{"formula": "tetragonal RhNbZr2", "sg": "P4/mmm", "case": "Rh-site Pd, 1-in-8 replacement", "xc": "HSE06", "N(E) within ~0.4 eV of E_F [states/eV per atom]": 0.754}
{"formula": "tetragonal Sn9Y2Mg", "sg": "P4/mmm", "xc": "HSE06", "N(E) within ~0.4 eV of E_F [states/eV per atom]": 0.403}
{"formula": "B2InP2As", "sg": "Pmm2", "xc": "r²SCAN", "volume per atom [Å3/atom]": 16}
{"formula": "rhombohedral GaY8Ge3Te4", "sg": "R-3m", "case": "Ge-site Si, 1-in-6 replacement", "xc": "HSE06", "N(E) within ~0.4 eV of E_F [states/eV per atom]": 0.307}
{"formula": "orthorhombic CuSbSnS4", "sg": "Imma", "case": "neutral native Cu interstitial, 28 atoms per supercell, pure elements as reference", "xc": "r2SCAN+rVV10+SOC", "E_form [eV]": 0.5}
{"formula": "orthorhombic BaSi2", "xc": "r2SCANh", "theoretical largest E_g near the Fermi energy [eV]": 1.465, "theoretical energy of the lowest unoccupied state relative to the highest occupied state [eV]": 1.465, "experimental value": "band gap 1.24 eV (diffuse reflectance)"}
{"formula": "orthorhombic Ag2ClBr", "sg": "Fmm2", "xc": "HSE06", "unit-cell parameter a [Å]": 11.75, "b lattice parameter [Å]": 12.43, "length of lattice vector c [Å]": 7.194, "ρ_calc [g/cm³]": 4.186, "mean NN distance [Å]": 2.629, "shortest interatomic distance d_min [Å]": 2.585}
{"formula": "hexagonal LaH3O3", "case": "neutral native O interstitial, 28 atoms per supercell, pure elements as reference", "xc": "r2SCAN+D4", "remark": "doubtful: it includes the strain energy of another functional's geometry", "E_form [eV]": 0.6}
{"formula": "monoclinic ZrSrO3", "sg": "C2/c", "case": "(1 1 0) facet, 11.1 Å thick film", "xc": "HSE06", "E_vac − E_CBM [eV]": 2.1}
{"formula": "tetragonal RhRuSrSi2", "sg": "I-4m2", "case": "(1 0 0) facet, 4.2 Å thick film", "xc": "LDA", "remark": "doubtful: it includes the strain energy of another functional's geometry", "surface formation energy [J/m2]": 2.0}
{"formula": "rhombohedral MoV6", "sg": "R-3", "case": "(11-20) facet, 5.6 Å thick film", "xc": "HSE06", "electron work function [eV]": 4.2}
{"formula": "tetragonal Ag2SrSbAs", "sg": "P4/nmm", "case": "(1 0 0) facet, 6.9 Å thick film", "xc": "r²SCAN", "surface formation energy [J/m2]": 0.6}
{"formula": "cubic SnCu3", "sg": "Pm-3m", "case": "(1 1 1) facet, 4.4 Å thick film", "xc": "r2SCAN+SOC", "electron work function [eV]": 4.5}
{"formula": "MoW5Si2", "sg": "P-4m2", "xc": "r²SCAN", "ΔE_f [eV/atom]": -0.1}
{"formula": "hexagonal SnHf4AsN2", "sg": "P-6m2", "case": "neutral Hf-on-Sn antisite, supercell size: 32 atoms", "xc": "r²SCAN", "mean outward relaxation of the nearest neighbours around the defect [Å]": 0.005, "largest displacement of a host atom [Å]": 0.059}
{"formula": "hexagonal FeTaB4", "sg": "P6/mmm", "case": "(11-20) facet, 6.2 Å thick film", "xc": "r²SCAN", "mean NN distance [Å]": 1.921, "slab thickness d between the centres of the outermost atoms [Å]": 4.646, "shortest interatomic distance d_min [Å]": 1.730}
{"formula": "InTaOBr4", "sg": "P1", "case": "neutral Br vacancy (site 1 of 2), 28-atom cell", "xc": "HSE06", "theoretical largest E_g near the Fermi energy [eV]": 1.552, "theoretical energy of the lowest unoccupied state relative to the highest occupied state [eV]": 0.000}
{"formula": "monoclinic Al6GaAg2", "sg": "C2/m", "case": "neutral Ga-on-Al antisite (next to 4 Ag, 7 Al and 1 Ga), supercell size: 27 atoms", "xc": "GGA-PBEsol", "N(E) within ~0.4 eV of E_F [states/eV per atom]": 0.409}
{"formula": "orthorhombic TiHfSe4", "sg": "Imma", "case": "neutral native Se interstitial, supercell size: 24 atoms", "xc": "HSE06", "remark": "doubtful: the moment doesn't fit the electron count, so bands are partly filled on this k-mesh", "theoretical energy of the lowest unoccupied state relative to the highest occupied state [eV]": 0.000, "total spin magnetic moment of the cell [μ_B]": 1.25, "largest atomic spin magnetic moment [μ_B]": 0.554}
{"formula": "TiN", "case": "Ti-site Li, 1-in-16 replacement", "xc": "PET-OMat-S (machine-learned potential)", "substitutional energy [eV]": 1.3}
{"formula": "triclinic Ga7P3As2Sb2", "sg": "P1", "case": "neutral vacancy on the Ga sublattice (site 1 of 7), 28 atoms per supercell, pure elements as reference", "xc": "HSE06", "remark": "doubtful: it includes the strain energy of another functional's geometry", "E_form [eV]": 3.1}
{"formula": "monoclinic Pt2Ti2S3Se5", "sg": "Pm", "case": "neutral vacancy on the Pt sublattice (site 2 of 2), supercell size: 24 atoms", "xc": "rVV10", "N(E) within ~0.4 eV of E_F [states/eV per atom]": 0.420}
{"formula": "triclinic Bi4Ga3AlS8", "sg": "P-1", "xc": "MACE-MPA-0 (machine-learned potential)", "v_t (polycrystal) [km s⁻¹]": 1.966, "elastic Debye temperature θ_D [K]": 231.5}
{"formula": "hexagonal Sn2Sc3Si3", "sg": "P-62m", "xc": "r²SCAN", "volume per atom [Å3/atom]": 20}